vdW-DF-cx predicts that the (110) facet of β-PtAl (film 10.8 angstroms in thickness) (remark: doubtful: it includes the strain energy of another functional's geometry) has a surface energy of 1.34 J/m².

PET-OMat-S (machine-learned potential) predicts that SnPbSeTe (space group C2) has a volume of 32.3 Å³ per atom.

HSE06+D3 gives a freestanding sheet of BiTe2Br4 (space group P-1) (2-layer-thick film) a cleavage energy of 0.22 J/m².

HSE gives Fe replacing Rh (Fe(Rh)) in intermetallic V7Rh (space group Im-3m) (sublattice concentration 1/4) a density of states within about 0.4 eV of the Fermi level of 0.880 states/eV per atom.

GGA-PBEsol predicts that Fr2TeCl6 (space group Fm-3m) has an energy of formation of -1.35 eV per atom.

r²SCAN gives BeNaAgSnSe4 (space group I-4) an energy of formation of -0.63 eV per atom.

HSE predicts that a neutral vanadium-on-Ga antisite defect in intermetallic VMnGa (space group I4mm) (27 atoms per supercell, pure elements as reference) (remark: doubtful: it includes the strain energy of another functional's geometry) has a defect formation energy of -0.76 eV.

r²SCAN predicts that Zn replacing Al (Zn(Al)) (next to 3 As and 1 P) in Al2BPAs2 (space group P3m1) (sublattice concentration 1/8) has a lattice constant a of 3.718 Å, a lattice constant c of 9.486 Å, a mean distance from the doped site to its 4 nearest neighbours of 2.367 Å and a change in volume per atom of -1.120 %.

optB88-vdW gives HfZrCl4 (space group Pm) (remark: doubtful: it includes the strain energy of another functional's geometry) an energy of mixing from ZrCl2 and HfCl2 in the Fmm2 structure of -0.293 meV/atom.

HSE gives Pd replacing Au (Pd(Au)) (8-fold site) in intermetallic Zr4NbAu3 (space group P4/mmm) (sublattice concentration 1/12) a substitution energy of -0.24 eV.

GGA-PBEsol gives Pb replacing P (Pb(P)) (4-fold site) in strontium zinc phosphide Sr2Zn2P3 (space group P-1) (sublattice concentration 1/12) (remark: doubtful) a net spin moment of the cell of 0.213 μB and a largest spin moment on one atom of 0.029 μB.

GGA-PBEsol gives the barium calcium gallium phosphide Ba2CaGa2P4 (space group C2/m) an energy of formation of -0.89 eV per atom.

In experiments on BaCu (P63/mmc), the work function is 2.5 eV. GGA-PBEsol predicts that the (11-20) facet of intermetallic BaCu (space group R-3m) (film 4.4 angstroms in thickness) has a work function of 2.59 eV.

Experiment gives undoped MoO3 (orthorhombic alpha-MoO3, Pnma) a band gap of 3.2 eV. HISS predicts that Cr replacing Mo (Cr(Mo)) in ε-MoO3 (sublattice concentration 1/8) has a computed widest gap near the Fermi level of 3.543 eV and a computed gap between filled and empty levels of 3.543 eV.

LDA gives the (100) surface of Nb2Au (space group P4/nmm) (6.7 Å film) a work function of 3.63 eV.

GGA-PBEsol predicts that the (100) facet of calcium iron nickel silicide CaFeNiSi2 (space group I-4m2) (film 5.8 angstroms in thickness) has a work function of 4.00 eV.